First-principles data

At the GGA-PBEsol level, Ir4Pd3Au3 (space group Pmmm) (superlattice period 1 + 1) shows a volume of 15.0 Å³/atom. According to GGA-PBE, L10 CoPt (space group P4/mmm) (1 + 1 superlattice) has a volume of 13.5 Å³/atom. Experiment gives CoPt (P4/mmm) a volume of 13.34 Å³/atom (diffraction). At the GGA-PBEsol level, rhombohedral AlLaO3 (space group R-3c) shows a volume of 10.8 Å³/atom. Experimentally, it has a volume of 10.85 Å³/atom (diffraction). According to r²SCAN, HfSnH4 (space group R-3m) has a volume of 11.6 Å³/atom. According to WC, zinc-blende GaP (space group F-43m) has a volume of 20.5 Å³/atom. When it is measured, the volume is 20.24 Å³/atom (diffraction). According to PET-OMAD-S (machine-learned potential), ZrTi2VSi2Ge2 (space group Pmm2) (1 + 1 superlattice) has a volume of 15.3 Å³/atom. At the LDA level, WVSeSTe2 (space group P3m1) (superlattice period 2 + 2) shows a volume of 20.7 Å³/atom. At the GGA-PBE level, hcp Pd (space group P63/mmc) shows a volume of 15.4 Å³/atom. In the lab, Pd (Fm-3m) shows a volume of 14.71 Å³/atom (diffraction).